Simulation summary

Q: What does GFN1-xTB (tight binding) give for TiVCN (No. 160) (7.5 GPa)?
A: The mean atomic volume is 8.5 Å3/atom.

Q: What does MGGAC give for 3C-SiC (No. 216) (+0.5% isotropic strain within the (111) plane)?
A: The computed band gap is 2.08 eV.
As measured, unstrained SiC (3C, F-43m) has a band gap of 2.3 eV (indirect).

Q: What does LDA give for SnCs2H6 (No. 164)?
A: The CBM effective mass is 0.35 m₀.

Q: What does r2SCAN give for Pb2O3 (R-3) (remark: doubtful: it relaxed to a cell whose proportions differ from the given one's by over 8%)?
A: The total (electronic + ionic) dielectric constant is 12.7.
As measured, Pb2O3 (P21/c) has a static permittivity of 15 (powder, 300 K, dielectric measurement).

Q: What does r2SCAN give for ZnBaO2 (No. 63) (+2% isotropic strain within the (010) plane) (remark: without LO-TO splitting)?
A: The highest-frequency Γ mode without LO–TO splitting is 625 cm-1.

Q: What does r2SCAN give for Gd4O4SeS (No. 12)?
A: The formation energy from the elements is -3.38 eV per atom.

Task: estimate the WC result for BeCsP (No. 129) (remark: doubtful: it includes the strain energy of another functional's geometry).
Answer: formation energy from the elements -0.40 eV per atom

Q: What does r²SCAN+D3(BJ)-ATM+SOC give for beta-AuSe (+0.5% uniaxial deformation along [001]) (remark: doubtful: so small a gap may close between the k-points)?
A: The computed band gap is 0.04 eV.
Experiment gives unstrained AuSe (α, C2/m) a band gap of 0.6 eV (bulk).